Calculations on rhombohedral Ag$_{3}$CuBr$_{8}$ (space group R-3m, #166) (pressure: 2 GPa) with HSE06 yield a theoretical E$_{g}$ of 0.00 eV.

With PBEsol, we obtain for monoclinic Sr$_{2}$RuCuZn$_{6}$ (space group C2/m, #12) a density of states within about 0.2 eV of the Fermi energy of 0.489 states/eV per atom.

Calculations on orthorhombic Ca$_{8}$Zn$_{6}$CdSn (space group Cmmm, #65) with vdW-DF2 yield a density of states within about 0.4 eV of the Fermi energy of 0.588 states/eV per atom.

Calculations on monoclinic Sr$_{2}$CoGa$_{2}$O$_{6}$ (space group C2/m, #12) with r²SCAN yield a Ga-site bond length averaged over the 3 nearest neighbours of 1.782 Å.

When BN (hexagonal (layered), P63/mmc) is measured, the smallest direct gap is 6.42 eV (film, 300 K, photocurrent excitation spectroscopy). With r2SCAN+rVV10, we obtain for hexagonal boron nitride (-4.5% biaxial strain in (0001), no Poisson relaxation) a theoretical minimum direct energy gap of 4.593 eV.

Calculations on LiGaSTe (space group P3m1) with SG4 (remark: doubtful: it includes the strain energy of another functional's geometry) yield an E$_{f}$ of -0.35 eV/atom.

With rVV10, we obtain for orthorhombic fluorine (space group Cmce, #64) (pressure: 8 GPa) a volume per atom of 10.1 Å³ per atom.

Calculations on orthorhombic MnSn$_{2}$TaO$_{8}$ (space group Imm2, #44) with MACE-MPA-0 (machine-learned potential) yield a highest zone-center phonon frequency of the computed cell of 755.3 1/cm and a relative energy E$_{rel}$ (reference: Cmmm ordering) of -6.476 meV per atom.